Computed values

- zinc-blende CdS, point defect Vac_Cd^{0}: r2SCANh change in net magnetic moment per vacancy 0.00 μ_B
- Hg2ZnSe3 (Cc), point defect Be_i: a hydrogen-like model (on r2SCAN+rVV10's band mass) (remark: a hydrogen-like estimate) depth of the donor charge transition level from the CBM 0.00 eV, min(ET − EV, EC − ET) for the deepest defect level 0.01 eV
- Zr5Sn3Si (P63/mcm): r²SCAN formation energy -0.77 eV atom⁻¹
- MoOsZn4 (F-43m): r²SCAN net magnetic moment μ 0.00 μ_B/atom
- VCoAl (Cmcm): r²SCAN net magnetic moment μ 0.00 μ_B/atom
- SrCaLaBiO6 (Pc): r2SCAN+rVV10 ρ_calc 6.44 g/cc, energy relative to competing phases -26 meV/atom, cohesive energy per atom 5.51 eV atom⁻¹
- CaW3O9 (P21/m): r2SCAN+U net magnetic moment μ 0.15 μ_B/atom
- Lu3BC3 (010) (Cmcm): r²SCAN γ_surf 1.29 J/m²
- double perovskite Ba2InTaO6: r²SCAN net magnetic moment μ 0.00 μ_B/atom
- Pd8AuBi2 (C2/m): r2SCAN+rVV10 calculated Eg 0.00 eV
- Sc5TlGa2 (I4/mcm): r²SCAN (remark: the magnetic order is undecided) net magnetic moment μ 0.18 μ_B/atom
- Na4BaTi2Si10B2O30 (P-1), (01-1) surface: r²SCAN γ_surf 1.04 J/m²
- Mg2ScTaO6 (R3): r²SCAN formation energy -3.27 eV atom⁻¹
- ZnZrN2 (Pna2_1): r2SCAN+rVV10 ρ_calc 5.71 g/cc, energy relative to competing phases 74 meV/atom, cohesive energy per atom 5.42 eV atom⁻¹
- CaCu3S3 (R-3), point defect Vac_Cu^{0}: r²SCAN change in net magnetic moment per vacancy 0.00 μ_B
- BaAl2Sb2O7 (R32): r2SCAN+rVV10 calculated Eg 3.69 eV
- In6ReO12 (R-3): r²SCAN ρ_calc 7.57 g/cc, energy relative to competing phases 43 meV/atom, cohesive energy per atom 4.74 eV atom⁻¹
- ThRh2In2 (P4/nmm): r²SCAN formation energy -0.55 eV atom⁻¹
- MgZr2O5 (Cmcm): a hybrid's calculation of manganese's light (HSE06 ΔSCF on r2SCAN+U's structure, scaled to measurement) luminescence energy of divalent manganese 1.876 eV
- CaSnO3 (R-3), (0001) surface: r²SCAN ionisation energy I at the semilocal level 4.45 eV, electron affinity χ from a semilocal functional 0.66 eV; vs observed: CaSnO3 (Pnma): ionisation energy = 8.305 eV (film, 12 nm, in situ UPS)
- Zr7Pd16Ga8Bi (Fm-3m): r²SCAN atomic volume 16.8 Å^3/atom
- Sc16W15N48S (R3): r2SCANh formation energy -1.04 eV atom⁻¹
- Y5Nb2O12 (P-1), neutral O vacancy, O-rich: r²SCAN formation energy E_f 6.04 eV
- Ba2OTe (P4/nmm): r²SCAN bulk elastic modulus 38 GPa
- spinel MnRh2O4: r2SCAN+rVV10 bulk elastic modulus 196 GPa
- NiCu4Al5 (C2/m): r²SCAN net magnetic moment μ 0.00 μ_B/atom
- CaBiCrO5 (Pbca): r²SCAN bulk elastic modulus 72 GPa
- Mn5ZnGa4 (P4/mmm): r²SCAN G-modulus 58 GPa, modulus of elasticity in tension 144 GPa
- Cu16Cd7ZnO32 (I-4): GGA-PBEsol G-modulus 53 GPa, modulus of elasticity in tension 141 GPa
- Ba7CaPt8Te8O48 (10-10) (P312): r²SCAN (remark: may be polar) γ_surf 1.32 J/m²
- Cu2Mn3O8 (100) (C2/m): r²SCAN γ_surf 0.64 J/m²
- Pb4Zr3TiO12 (031) (Pm): r²SCAN γ_surf 0.97 J/m²